{"compound": "KSrCO3F", "space_group": "P-6m2", "system": "+1.5% uniaxial strain along [0001]", "measured": "unstrained KSrCO3F (P-6m2): a = 5.26, c = 4.696 Å (293 K, diffraction)", "method": "PBEsol", "cell length a [angstrom]": 5.226, "c-axis lattice parameter [angstrom]": 4.765, "density [g cm⁻³]": 3.030, "mean nearest-neighbour (NN) spacing [angstrom]": 1.842, "shortest Sr–neighbor distance in the first coordination shell [angstrom]": 2.383, "maximum distance from Sr to its first-shell neighbors [angstrom]": 2.622}
{"compound": "orthorhombic GaInPSb", "space_group": "Pmm2, orthorhombic", "method": "SevenNet-l3i5 (machine-learned potential)", "remark": "without LO-TO splitting", "highest optical phonon frequency at Γ [cm⁻¹]": 319}